[DFT (LDA)] Sc2Ag2Cu2InSn [No. 115]: energy of formation = -0.36 eV per atom
[PET-OMat-S (machine-learned potential)] Sc6Al2O [No. 225]: volume = 19.2 Å³ per atom
[r2SCAN+D3(BJ)] MgSn5O6 [No. 99], biaxial ε_∥ = -1%, (001) plane: hole mass (harmonic mean over directions) = 1.226 m_e, energy relative to the unstrained cell = 2.338 meV/atom, mean in-plane stress, positive in tension = -2.010 GPa
[DFT (LDA)] CoAgSn6 [No. 148]: volume = 23.1 Å³ per atom
[DFT-r2SCAN] half-Heusler TiNiGe [No. 216], uniaxially strained by +2.4% along [111]: hole mass (harmonic mean over directions) = 0.791 m_e, energy relative to the unstrained cell = 6.539 meV/atom, uniaxial stress, positive in tension = 5.848 GPa
[DFT-r2SCAN] bcc metallic silver, uniaxially strained by +2.4% along [001]: density of states within about 0.2 eV of the Fermi level = 0.269 states/eV per atom, mean Fermi velocity = 14.45 10⁵ m/s, uniaxial stress, positive in tension = -1.231 GPa
[DFT-r2SCAN] Ti2Co [No. 139], +2.4% strain along [110], no Poisson relaxation: density of states within about 0.2 eV of the Fermi level = 0.781 states/eV per atom, mean Fermi velocity = 3.313 10⁵ m/s, spin polarisation near the Fermi level = 4.55 %, largest spin moment on one atom = 1.299 μB, energy relative to the unstrained cell = 4.784 meV/atom, uniaxial stress, positive in tension = 5.281 GPa
[DFT-r2SCAN] SrZnC2O6 [No. 148]: hole mass (harmonic mean over directions) = 2.710 m_e
[DFT-HSE06] Al8P3Sb5 [No. 156] (remark: doubtful: it includes the strain energy of another functional's geometry): energy of formation = -0.36 eV per atom
[OFR2] RuCu3Al5 [I-4m2], +2.4% uniaxial strain along [100], other dimensions held: calculated band gap = 0.00 eV
[DFT-r2SCAN] LiIn2AsS2 [No. 119]: density = 4.231 g/cm³, mean distance to the nearest neighbour = 2.493 Å, lattice constant a = 4.142 Å, lattice constant c = 17.19 Å, mean distance from the Li site to its 4 nearest neighbours = 2.444 Å
[DFT-PBEsol] InAl2As3 [No. 44], +2% strain along [001], no Poisson relaxation (remark: doubtful): mean electronic relative permittivity = 11.26, long-wavelength refractive index (mean over directions) = 3.355
[DFT-PBEsol] Ca3AsClBr2 [No. 123]: energy of formation = -1.94 eV per atom
[DFT-HSE06] SiSb2Te4 [No. 166], R-3m ordering, 20% unlike pairs: calculated band gap = 0.00 eV
[DFT-r2SCAN] Nb4W2Mo3 [No. 164]: density of states within about 0.2 eV of the Fermi level = 0.548 states/eV per atom
[DFT-PBEsol] Cu2ZnPbS4 [No. 40]: energy of formation = -0.38 eV per atom
[PET-OMat-S (machine-learned potential)] hexagonal La2O3 [P-3m1], -1% uniaxial strain along [11-20]: volume = 16.6 Å³ per atom [measured: unstrained La2O3 (Ia-3): volume 18.62 Å³/atom (diffraction)]
[PET-OMat-S (machine-learned potential)] Ga2SnTe [No. 122], uniaxially strained by +3% along [100]: energy relative to the unstrained cell = 3.093 meV/atom, uniaxial stress, positive in tension = 1.068 GPa
[DFT-PBEsol] LiAgSi2 [P-6m2]: density of states within about 0.2 eV of the Fermi level = 0.325 states/eV per atom, mean Fermi velocity = 3.259 10⁵ m/s, elastic constant C11 = 6.09 GPa, elastic constant C12 = 9.05 GPa, elastic constant C13 = 1.47 GPa, elastic constant C33 = 220.5 GPa
[rMS-RPBEl] Ir4Al5Ge [No. 65]: volume = 14.2 Å³ per atom
[HSE06+D3] NOClF4 [No. 108], under 2 GPa: calculated smallest direct gap = 3.820 eV
[DFT-HSE06] CaAlNO [No. 29]: density = 3.057 g/cm³, mean distance to the nearest neighbour = 1.970 Å, lattice constant a = 5.804 Å, lattice constant b = 7.054 Å, lattice constant c = 5.152 Å, mean distance from the Al site to its 4 nearest neighbours = 1.862 Å
[DFT-r2SCAN] CuAgSc2S3Te [No. 8]: hole mass (harmonic mean over directions) = 0.860 m_e
[DFT-r2SCAN] HfNbZr2Ti4As4 [Amm2]: lattice constant a = 5.308 Å, lattice constant b = 5.309 Å, lattice constant c = 14.66 Å, density = 7.599 g/cm³, mean distance to the nearest neighbour = 2.692 Å